| crystal | space group | case | experiment | theory | remark | result |
|---|---|---|---|---|---|---|
| moncheite (PtTe2) | - | - | - | PET-OMAD-S (machine-learned potential) | - | bulk modulus B_0 63 GPa |
| Bi2Sb2S3Te3 | R-3m | - | - | optB88-vdW | doubtful: it includes the strain energy of another functional's geometry | E_form -0.30 eV atom⁻¹ |
| rhombohedral Ba2SrMn2O8 | R-3m | - | - | DFT-HSE06 | doubtful: the cell and its end members may not have kept one structure | Ba3Mn2O8–Sr3Mn2O8 mixing energy (R-3m endmembers as reference) 10.73 meV/atom |
| trigonal Sb2AlP2As | P-3m1 | - | - | DFT-r2SCAN | - | intraband plasma frequency ω_p (isotropic average) 5.715 eV; ω_p (basal plane) 5.665 eV; Drude ħω_p (c-axis component) 5.812 eV; direction-averaged ρλ 14.40 10⁻¹⁶ Ω m²; basal-plane resistivity scaling figure of merit (ρ_0λ) 14.44 10⁻¹⁶ Ω m²; ρλ product along [001] 14.32 10⁻¹⁶ Ω m² |
| monoclinic CsBeBr3 | C2/m | - | - | DFT-PBEsol | - | E_form -1.52 eV atom⁻¹ |
| tetragonal Ni2B | I4/mcm | at 1.5 GPa | - | DFT-PBEsol | - | softest optical mode frequency at q = 0 (negative if unstable) 161.4 1/cm |
| monoclinic Rb4AuI2Cl | P2/m | - | - | r2SCAN+D3(BJ)-ATM+SOC | - | harmonic mean of the directional hole effective masses 1.289 m_e |
| rhombohedral BaIr2Cu | R3m | -3.6% biaxial strain in the (0001) plane, other dimensions held | - | DFT-r2SCAN | - | softest optical mode frequency at q = 0 (negative if unstable) 60.68 1/cm |
| monoclinic Zr2Mo2CN | P2/m | - | - | r2SCAN+D3(BJ) | - | computed bandgap 0.00 eV |
| orthorhombic MgCd3SeTe3 | Amm2 | - | - | DFT-PBEsol | - | bulk modulus B_0 42 GPa |
| cubic MgTaCu4 | F-43m | - | - | DFT-r2SCAN | - | electron-phonon interaction constant lambda 0.389; electron mean free path λ (300 K) 4.491 nm |
| L12 MnPt3 | Pm-3m | +2% biaxial strain in the (111) plane | unstrained MnPt3 (Pm-3m): saturation moment per atom 1.01 μB | SCAN | - | magnetic moment 1.15 μ_B/atom |
| rhombohedral MgCdZn2S4 | R3m | -1.2% uniaxial strain along [11-20] | - | B1WC | - | computed bandgap 2.63 eV |
| LaCo2NiC | P4/mmm | - | - | DFT-r2SCAN | - | DOS near E_F (about ±0.4 eV) 0.678 states/eV per atom; highest Γ-point phonon frequency of the simulation cell 593.0 1/cm |
| tetragonal NiPt5Fe2 | I4/mmm | - | - | DFT-HSE06 | - | volume 14.3 Å³ per atom |
| monoclinic CaGaH5 | P2_1 | - | - | MACE-MPA-0+D3(BJ) (machine-learned potential) | - | E_form -0.29 eV atom⁻¹ |
| tetragonal MgSc2CAs | P4/mmm | - | - | DFT-r2SCAN | - | E_form -0.79 eV atom⁻¹ |
| ilmenite-type ZnTiO3 | R-3 | +1.2% biaxial strain in the (0001) plane | - | LDA+U | - | E_strained − E_unstrained 3.851 meV/atom; ⟨σ_∥⟩ (tension positive) 5.053 GPa |
| In4N3As | Pmm2 | - | - | DFT-HSE06 | without LO-TO splitting | highest Γ-point phonon frequency 543 1/cm |
| monoclinic Cd2ZnSeTeS | Cc | - | - | HISS | - | harmonic mean of the directional hole effective masses 0.350 m_e; highest Γ-point phonon frequency of the simulation cell 299.7 1/cm; Cd2ZnSeTe2–Cd2ZnSeS2 mixing energy (Cmc21 endmembers as reference) 9.969 meV/atom |
| VPd2Au | P4/mmm | - | - | rev-vdW-DF2 | - | DOS near E_F (about ±0.2 eV) 0.877 states/eV per atom; ⟨v_F⟩ 4.147 10⁵ m/s; Voigt–Reuss–Hill shear modulus 59.28 GPa; VRH-averaged elastic modulus E 160.6 GPa; single-crystal elastic constant C11 296.9 GPa; single-crystal elastic constant C12 114.0 GPa |
| Ca2AuP | R3m | - | - | DFT-r2SCAN | without LO-TO splitting | highest Γ-point phonon frequency 267 1/cm |
| rhombohedral CaSc2ZrO6 | R-3 | - | - | DFT-PBEsol | - | bulk modulus B_0 108 GPa |
| Ruddlesden-Popper K3Zn2F7 | - | - | - | DFT-PBEsol | - | softest optical mode frequency at q = 0 (negative if unstable) 62.68 1/cm; average high-frequency dielectric constant 2.297; static refractive index n(0) averaged over directions 1.516; Δn (n_e − n_o) -0.010 |